DFT results

[r2SCAN meta-GGA] BP (P-6m2), +1% biaxial strain in the (0001) plane (remark: doubtful: the k-points may have missed a band edge, or a crossing of bands): calculated VBM–CBM gap = 0.84 eV; vs measured: unstrained BP (F-43m): band gap 2.0 eV (300 K)